Simulation summary

compound, symmetry, case, functional, remark, calculated band-gap energy [eV], measured
tin diiodide, P3m1, -, HSE06 hybrid DFT, -, 2.33, SnI2 (C2/m): band gap 2.4 eV
GaInAg₂SeTe₃, P1, 6 GPa, M08-SO, -, 2.98, -
InCdPS, R3m, "+2.4% strain along [0001], no Poisson relaxation", PBEsol0, -, 1.90, -
RbHgF, P4/nmm, -, SCAN, -, 1.97, -
AlGaB₃N₅, R3m, 5 GPa, DD-r2SCANH+SOC, -, 4.37, -
Ti₂WMoSi₂Ge₆, C2, -, HSE06 hybrid DFT, -, 0.00, -
Ga₃Zn₂Ca, P6/mmm, -, HSE06 hybrid DFT, -, 0.00, -
MnCuGa, P63/mmc, -, MS-PBEl, -, 0.00, -
ZnCuTiMg, F-43m, 5 GPa, HSE06 hybrid DFT, -, 0.00, -
VTi2SiC4, P3m1, -, HSE12s, -, 0.00, -
In₃NiCu, P3m1, fixed PdNiIn₃ cell, HSE06 hybrid DFT, -, 0.00, -
KCuO, I4/mmm, -3% biaxial strain in the (001) plane, DD-r2SCANH, -, 3.93, -
GaInS₃, Cmc2₁, -, rVV10, -, 1.26, GaInS3 (P61): band gap 2.73 eV (imaging spectroscopic ellipsometry)
CoMo₂, I4/mcm, -, HSE06 hybrid DFT, -, 0.00, -
Al₆PAs₅, C222, -, B1WC, -, 2.09, -
InGaN2, Pmc21, -, HSE06 hybrid DFT, -, 1.61, "In0.5Ga0.5N (alloy, wurtzite, P63mc): band gap 1.75 eV (film, 295 K, optical absorption)"
Zn2SSe, R3m, +1% biaxial strain in the (0001) plane, DD-RSH-CAM, -, 3.05, -
Ba₂AsPS₆, R3, -, mBEEF, -, 1.97, -
CuNa₂TlO₂, I4mm, -, HSE06 hybrid DFT, -, 0.76, -
Zr₃SSeTe₄, P3m1, +2% (0001) biaxial strain, GGA-PBEsol, -, 0.00, -
3R-molybdenum disulphide, R3m, -1.6% (0001) biaxial strain, non-SCC DFTB+LJ (tight binding), -, 2.21, -
HfSn2PtS8, C2/m, +1.5% biaxial strain in the (100) plane, GGA-PBEsol, -, 0.61, -
AlNiRuHf, F-43m, -, vdW-DF3-opt2, -, 0.00, -
ZrMg₂O₄, Imma, -, GGA-PBEsol, -, 3.90, -
In₄PAs₃, Amm2, -, optB88-vdW, -, 0.00, -
Rb₅Cs₃S₄, Pm, -, optB88-vdW, -, 1.88, -
Mg₅Sr, P6/mmm, -, AM05, -, 0.00, -
Cu2SiSe3, Cmc21, -, B3LYP, -, 1.78, -
vanadium diphosphide, C2/m, uniaxially strained by -0.8% along [001], HSE06 hybrid DFT, -, 0.00, -
Cd₄SSe₃, I-42m, -, DD-r2SCANH, -, 1.98, -
Nb₃SeS₈, C2/m, -, HISS, -, 0.00, -
Ba2TiMnSe6, P-3m1, +1.5% biaxial strain in the (0001) plane, HSE06 hybrid DFT, not the ground state, 0.00, -